Calculated properties

| Compound | Space group | System | Functional | Remark | Result | expt. |
|---|---|---|---|---|---|---|
| rhombohedral CuPtOSe | R3m | - | PET-OMat-S (machine-learned potential) | without LO-TO splitting | highest phonon wavenumber at q = 0 (without LO–TO splitting) 528 cm^-1 | - |
| monoclinic Sn2GeSi3N8 | Pm | biaxial ε∥ = -0.5%, (001) plane | HSE06@PBE | - | theoretical band gap 3.4 eV | - |
| hexagonal silicon carbide (SiC) | P63/mmc | - | RPBE | - | average volume per atom 9 Å3/atom | SiC (R3m): volume = 10.34 Å³/atom (diffraction) |
| orthorhombic SnSi2 | Imm2 | +3.38% [010]/[001] shear strain | PBE0@PBE | - | theoretical band gap 1.4 eV | - |
| cubic In4Sb3As | P-43m | - | GGA-PBE | - | theoretical band gap 0.0 eV | - |
| rhombohedral Nb3W | R-3m | fixed WMo3 cell | r2SCAN meta-GGA | - | DOS near EF (about ±0.2 eV) 0.950 states/eV per atom; average band velocity magnitude at EF 6.453 10⁵ m/s | - |
| trigonal Al2AgTi | P3m1 | - | BLYP | - | DOS near EF (about ±0.2 eV) 0.955 states/eV per atom | - |
| monoclinic Ta2ScLuO8 | P2 | - | HSE03 | - | theoretical smallest direct gap 5.494 eV | - |
| tetragonal SnH | P42/mmc | - | rev-vdW-DF2 | - | DOS near EF (about ±0.2 eV) 0.279 states/eV per atom; average band velocity magnitude at EF 9.386 10⁵ m/s | - |
| orthorhombic Hf2PbCaO6 | Amm2 | - | GGA-PBEsol | - | harmonic average of the effective mass of holes over crystal directions 0.608 m₀ | - |
| tetragonal PdNiCo10Fe2Mn2 | I4/mmm | biaxial ε∥ = +1%, (001) plane | MACE-MPA-0 (machine-learned potential) | - | average volume per atom 12 Å3/atom | - |
| NaAu2N | P4/mmm | - | RPBE | - | average volume per atom 23 Å3/atom | - |
| tetragonal NbScBa2O6 | P4/mmm | - | r2SCAN+rVV10 | doubtful | harmonic average of the effective mass of holes over crystal directions 1.644 m₀ | - |
| orthorhombic WIrO5 | Amm2 | [010] axis strained uniaxially by +2% | r2SCAN meta-GGA | - | average volume per atom 13 Å3/atom | - |
| TaZrTe4 | P2/m | on the lattice of TaPtTe4 | PBE+D3(BJ) | - | mean nearest-neighbour distance 2.801 angstrom; average distance from the Zr site to its 6 nearest neighbors 2.868 angstrom | - |
| CsNbWO6 | Imma | +1.5% biaxial strain in the (100) plane | GGA-PBE | - | theoretical band gap 2.7 eV | unstrained CsNbWO6 (alloy, Fd-3m): band gap = 3.5 eV (diffuse reflectance) |
| orthorhombic InAl2Sc3Y2N8 | Pmm2 | - | GGA-PBE | - | theoretical smallest direct gap 0.737 eV | - |
| monoclinic Ge5SSe2Te2 | Cm | biaxial ε∥ = -1.5%, (001) plane | PET-OMAD-S (machine-learned potential) | - | strain energy 1.992 meV atom⁻¹; mean in-plane stress σ∥ (positive = tensile) -0.904 GPa | - |
| tetragonal Sn2CdZnPbS5 | I4mm | - | GGA-PBE | - | formation enthalpy -0.4 eV/atom | - |
| rhombohedral Sn3Si4C3Ge4 | R3m | - | rVV10 | - | DOS near EF (about ±0.4 eV) 0.284 states/eV per atom | - |
| tetragonal Co2RhTa | P4/mmm | - | SevenNet-0 (machine-learned potential) | - | Hill shear modulus 53.92 GPa; Hill-averaged Young's modulus 149.7 GPa; c11 304.4 GPa; c12 203.9 GPa; c13 185.4 GPa; c33 260.9 GPa | - |
| cubic cesium lead bromide | - | biaxial ε∥ = -0.75%, (001) plane | LAK | - | theoretical smallest direct gap 2.310 eV | - |
| tetragonal In2NiO4 | I4/mmm | fixed NiY2O4 cell | r2SCAN meta-GGA | - | DOS near EF (about ±0.2 eV) 0.109 states/eV per atom; spin polarization around the Fermi energy 16.13 %; largest on-site spin moment 1.459 μB | - |
| NbN | P63mc | - | GGA-PBE | - | longitudinal wave velocity of the polycrystalline aggregate 6.598 km s⁻¹; aggregate shear-wave velocity VS 2.719 km s⁻¹; Debye temperature derived from elastic moduli 387.2 K | NbN (hexagonal epsilon-NbN, P63/mmc): longitudinal speed of sound = 8.77 km/s (ceramic, 300 K, ultrasonic interferometry), transverse speed of sound = 4.91 km/s (ceramic, 300 K, ultrasonic interferometry), Debye temperature = 738 K (ceramic, 300 K, from elastic constants, ultrasonic interferometry) |
| tetragonal Bi2Co2TiZr | P-4m2 | - | r2SCAN meta-GGA | - | formation enthalpy -0.3 eV/atom | - |
| rhombohedral SnSi4C5 | R3m | - | GGA-PBEsol | - | me* 0.36 m₀ | - |
| tetragonal strontium magnesium tungstate | - | biaxial ε∥ = -1.2%, (001) plane | PBE0@PBE | - | theoretical band gap 5.5 eV | unstrained Sr2MgWO6 (I4/m): optical gap = 3.6 eV (at room temperature, from the onset of optical absorption) |
| Re3S4Se2 | - | 2D form | GGA-PBE | - | DOS near EF (about ±0.2 eV) 0.367 states/eV per atom | - |
| rhombohedral bismuth scandate (BiScO3) | R3c | at 2.5 GPa | GGA-PBE | - | a-axis lattice constant 5.749 angstrom; lattice constant c 14.42 angstrom; volumetric mass density 7.289 g/cm^3; mean nearest-neighbour distance 2.118 angstrom; average distance from the Sc site to its 6 nearest neighbors 2.130 angstrom | - |
| C54 TiSi2 | Fddd | -0.75% uniaxial strain along [100] | GGA-PBE | - | maximum distance from Ti to its first-shell neighbors 2.789 angstrom; average transverse strain 0.112 % | - |
| hexagonal AlBNP | P-6m2 | +1.5% [1-100]/[11-20] shear strain | DFT-LDA | - | theoretical band gap 0.5 eV | - |
| sudovikovite (platinum diselenide) | - | - | rev-vdW-DF2 | - | average volume per atom 21 Å3/atom | volume = 20.18 Å³/atom (diffraction) |